Simulation summary

Calculations on Zn3Cd2S4Te [Imm2, orthorhombic] with PBEsol yield an energy of formation of -0.64 eV per atom.
With LDA (VWN), we obtain for a sheet of 3R-MoS2 [R3m] (2 layers) a computed smallest direct gap of 1.695 eV.
With SevenNet-l3i5+D3(BJ) (machine-learned potential), we obtain for the Hg_{Ga} defect (next to 4 S) in AgGaSeS [P-4, tetragonal] (1 out of 8) a substitution energy of 1.94 eV.
With GLLB-SC, we obtain for a sheet of 1T-HfS2 [P-3m1] (2 layers) a hole mass (harmonic mean over directions) of 0.311 m_e.
With WC, we obtain for Hf2S [P63/mmc] (remark: doubtful) a density of states within about 0.4 eV of the Fermi level of 0.435 states/eV per atom.
With MACE-MPA-0 (machine-learned potential), we obtain for TiPdSi2 [Pmc21, orthorhombic] a shear modulus (Hill average) of 25.52 GPa and a Young's modulus (Hill average) of 68.65 GPa.
Calculations on rock-salt sodium bromide [Fm-3m, cubic] with HSE06 yield a computed band gap of 5.44 eV. In experiments on it, the band gap is 7.4 eV.
Calculations on the S_{i}⁰ defect in kappa-phase Hf9W4S (supercell of 28 atoms) with PBEsol yield a density of states within about 0.4 eV of the Fermi level of 0.791 states/eV per atom.
Calculations on a neutral O interstitial in Hf2TiNbN4 [Pmmm] (32-atom cell, from the pure elements) with SevenNet-l3i5 (machine-learned potential) yield a defect formation energy of -0.19 eV.
With r²SCAN, we obtain for a neutral Al-on-Ni antisite in CoNiAl2 [P21] (32-atom cell) a mean outward shift of the defect site's first shell of neighbours of 0.034 Å and a largest shift of a host atom of 0.137 Å.
Calculations on a (11-20)-oriented B2NP surface [R3m, rhombohedral] (5.8 Å thick) with PBE yield an electron affinity of 4.20 eV.
With PBEsol, we obtain for a (100)-oriented CaC2-type yttrium dicarbide surface (7.2 Å thick) a computed band gap of 0.00 eV. Experimentally, bulk YC2 (I4/mmm) has a band gap of 0 eV (a metal, no gap).